tetragonal AgI in No. 129
functional: r2SCAN+rVV10
computed band gap: 1.72 eV
experiment: AgI (wurtzite, P63mc): band gap = 2.8 eV (300 K)

SrSiTeO6 in P312
functional: HSE06 hybrid DFT
computed band gap: 5.50 eV

HgGe2Si20P6H6 in R-3
functional: HSE06 hybrid DFT
computed band gap: 2.13 eV

CaBi₄Nb₂O₁₁Te in No. 26
functional: r2SCANh
computed band gap: 1.11 eV

Pb₃As₄O₉ in No. 160
functional: HSE06 hybrid DFT
computed band gap: 3.60 eV

Ni₅Ge₃ in No. 193
functional: r2SCAN meta-GGA
computed band gap: 0.00 eV

AgAsS₂ in No. 9
functional: HSE06 with spin-orbit coupling
computed band gap: 0.99 eV
experiment: AgAsS2 (C2/c): band gap = 1.95 eV (powder, diffuse reflectance absorption edge)

YAlS₃ in No. 40
functional: evGW0
computed band gap: 4.35 eV